HSE06+D3 run on B₂S₂O₉ (C2), under 3 GPa pressure finished: unit-cell edge length a = 7.734 Å, b-axis lattice constant = 4.117 Å, c-axis lattice parameter = 8.192 Å, calculated density = 2.938 g/cm^3, mean nearest-neighbour (NN) spacing = 1.431 Å, distance from sulfur to the closest atom in its first coordination shell = 1.388 Å [measured: B2S2O9 (C2): a = 7.76, b = 4.166, c = 8.613 Å (quoted from Logemann and Wickleder, on the paper's own axes)]
r2SCAN meta-GGA run on NiRu₉ (P6̄m2), (0001) biaxial strain, ε = -2.4% finished: unit-cell edge length a = 2.635 Å, c-axis lattice parameter = 21.38 Å, calculated density = 12.51 g/cm^3, mean nearest-neighbour (NN) spacing = 2.610 Å, distance from nickel to the closest atom in its first coordination shell = 2.567 Å, maximum distance from Ni to its first-shell neighbors = 2.635 Å
r2SCAN meta-GGA run on Sn₆Cu₄AuCo (P3̄m1), under 10 GPa pressure finished: unit-cell edge length a = 4.000 Å, c-axis lattice parameter = 15.05 Å, calculated density = 9.732 g/cm^3, mean nearest-neighbour (NN) spacing = 2.529 Å, distance from copper to the closest atom in its first coordination shell = 2.423 Å, maximum distance from Cu to its first-shell neighbors = 2.655 Å
r2SCAN+rVV10 run on CrV₂Te₆ (C2/m) finished: unit-cell edge length a = 14.36 Å, b-axis lattice constant = 3.717 Å, c-axis lattice parameter = 9.144 Å, calculated density = 6.491 g/cm^3, mean nearest-neighbour (NN) spacing = 2.684 Å, lattice parameter β (conventional cell) = 105.5 degrees
rVV10 run on XeC₂O₄F₂ (C2/m), under 1.5 GPa pressure finished: unit-cell edge length a = 6.121 Å, b-axis lattice constant = 9.693 Å, c-axis lattice parameter = 4.642 Å, calculated density = 3.108 g/cm^3, mean nearest-neighbour (NN) spacing = 1.466 Å, distance from oxygen to the closest atom in its first coordination shell = 1.172 Å
DFT (PBEsol) run on PtCo₄Mn (P2/m), under uniaxial strain of +3% in the [100] direction finished: unit-cell edge length a = 4.511 Å, b-axis lattice constant = 2.554 Å, c-axis lattice parameter = 6.155 Å, calculated density = 11.38 g/cm^3, mean nearest-neighbour (NN) spacing = 2.453 Å, distance from cobalt to the closest atom in its first coordination shell = 2.397 Å
r2SCAN meta-GGA run on GaAl2N2As (P3m1) finished: unit-cell edge length a = 3.372 Å, c-axis lattice parameter = 16.95 Å, calculated density = 4.510 g/cm^3, mean nearest-neighbour (NN) spacing = 2.010 Å, distance from nitrogen to the closest atom in its first coordination shell = 1.898 Å, maximum distance from N to its first-shell neighbors = 2.000 Å
HSE06 hybrid DFT run on AlIn₃ScN₅ (Imm2), (001) biaxial strain, ε = +1% finished: unit-cell edge length a = 3.465 Å, b-axis lattice constant = 3.464 Å, c-axis lattice parameter = 23.64 Å, calculated density = 5.694 g/cm^3, mean nearest-neighbour (NN) spacing = 2.079 Å, distance from nitrogen to the closest atom in its first coordination shell = 1.953 Å